Computed values

Calculations on B2 CdSr with PBE+D3 yield a single-crystal elastic constant C44 of 18.27 GPa, a polycrystalline Poisson's ratio ν (Hill average) of 0.242, a longitudinal acoustic velocity (polycrystalline average) of 2.921 km/s, a S-wave velocity of the polycrystalline material of 1.704 km/s and a Debye temperature from elastic constants of 175.0 K.

With EAM (force field), we obtain for PdPt4 (space group C2/m) (+1% (001) biaxial strain, out-of-plane dimension fixed) a strain energy E_s of 5.525 meV per atom and a ⟨σ_∥⟩ (tension positive) of 5.692 GPa.

Calculations on AgAu2Cu3Sn2 (space group Amm2) with DFT (PBE) yield a density of states within about 0.2 eV of the Fermi energy of 0.270 states/eV per atom.

Calculations on O6SW (space group P4/mmm) with MACE-MPA-0 (machine-learned potential) yield a single-crystal elastic constant C44 of 79.89 GPa.

Calculations on As2Bi2GaIn3 (space group R3m) with DFT (LDA) (remark: doubtful: the gap is so narrow that the bands may be crossed or inverted) yield a calculated direct gap E_g,dir of 0.189 eV.

With PET-MAD-S 1.6 (machine-learned potential), we obtain for Cd2GeHfO6 (space group R3) a single-crystal elastic constant C44 of 39.17 GPa, a polycrystalline Poisson's ratio ν (Hill average) of 0.347, a longitudinal acoustic velocity (polycrystalline average) of 5.481 km/s, a S-wave velocity of the polycrystalline material of 2.655 km/s and a Debye temperature from elastic constants of 386.3 K.

Calculations on V2CoNiSi8 (space group R3m) (-1% biaxial strain in the (0001) plane) with PET-MAD-S 1.6 (machine-learned potential) yield a strain energy E_s of 2.426 meV per atom and a ⟨σ_∥⟩ (tension positive) of -2.917 GPa.

With DFT (PBE), we obtain for ZrWGeSi3 (space group Amm2) (on the lattice of TaWGeSi3) a density of states within about 0.2 eV of the Fermi energy of 0.338 states/eV per atom.

Calculations on NbSi4Ta2Zr (space group Pmmm) (pressurized to 9 GPa) with DFT (PBEsol) yield a cell length a of 3.564 Å, a length of lattice vector b of 4.549 Å, a c-axis lattice parameter of 7.475 Å, a ρ of 9.021 g/cc, an average nearest-neighbor distance ⟨d_NN⟩ of 2.572 Å and a shortest center-to-vertex distance in the Si coordination polyhedron of 2.553 Å.

Calculations on InGaAlP3 (space group Imm2) with DFT (LDA) yield a V/N of 22 A^3/atom.

Calculations on ordered CdSe0.5Te0.5 (space group C2/m) with rev-vdW-DF2 yield an enthalpy of formation of -0.3 eV/atom.

With rev-vdW-DF2, we obtain for ordered GeS0.5Se0.5 (space group Pmn2_1) ((010) biaxial strain, ε = -3%) (remark: doubtful: the gap is so narrow that the bands may be crossed or inverted) a calculated electronic band gap of 0.1 eV. Experimentally, unstrained GeS0.5Se0.5 (alloy, Pnma) has a band gap of 1.38 eV (polarised absorption and photoreflectance).

Calculations on iridium disulphide (space group P-3m1) with PBE+D3(BJ) yield a V/N of 17 A^3/atom. In the lab, IrS2 (Pnma) shows a volume of 16.54 Å³/atom (diffraction).

Calculations on Al2PAs (space group P3m1) (+2.4% biaxial strain in the (0001) plane) with DFT (PBE) yield a lowest q = 0 optical phonon frequency ν_opt (minus sign if imaginary) of 89.03 cm^-1 and an average high-frequency dielectric constant of 8.955.

Calculations on FeAsS (space group P21/c) with DFT (PBE) (remark: doubtful) yield a lowest q = 0 optical phonon frequency ν_opt (minus sign if imaginary) of 138.8 cm^-1, an average high-frequency dielectric constant of 24.80 and a long-wavelength index of refraction (isotropic average) of 4.980.

Calculations on PbMgSSe (space group P3m1) with PET-MAD-S 1.6 (machine-learned potential) yield a V/N of 31 A^3/atom.

Calculations on B4Fe7Ni (space group Amm2) (pressurized to 10 GPa) with DFT (r2SCAN) yield a density of states within about 0.4 eV of the Fermi energy of 0.470 states/eV per atom, an electron spin polarization in an energy window around E_F of -32.70 % and a maximum site-projected spin moment of 2.442 μ_B.

With DFT (PBE), we obtain for an isolated sheet of SnTe4Zr (+1% in-plane biaxial strain) a strain energy E_s of 1.167 meV per atom and an avg. in-plane σ_2D (tension > 0) of 0.499 N/m.

With DFT (PBE), we obtain for FeGe4Nb2 (space group Cmcm) a cell length a of 3.689 Å, a length of lattice vector b of 33.09 Å and a c-axis lattice parameter of 3.710 Å.

Calculations on InN4Sc2Y (space group I-4m2) (uniaxially strained by -1.6% along [110]) with DFT (PBEsol) yield an effective mass of electrons of 0.27 m₀.

Calculations on K3NaO8S2 (space group P-3m1) (pressurized to 10 GPa) with DFT (PBEsol) yield a low-frequency dielectric constant of 5.

Calculations on Ag3Cu3Sn2 (space group Pmm2) ((001) biaxial strain, ε = -0.75%) with DFT (PBEsol) yield a cell length a of 4.456 Å, a length of lattice vector b of 5.757 Å, a c-axis lattice parameter of 5.012 Å, a ρ of 9.707 g/cc, an average nearest-neighbor distance ⟨d_NN⟩ of 2.729 Å and a shortest center-to-vertex distance in the Cu coordination polyhedron of 2.682 Å.

With DFT (r2SCAN), we obtain for Ge2PbSi (space group P1) a V/N of 26 A^3/atom.

Calculations on Cd2MgO4Zn (space group P3m1) ((0001) biaxial strain, ε = -3%) with HSEsol yield a calculated direct gap E_g,dir of 1.236 eV.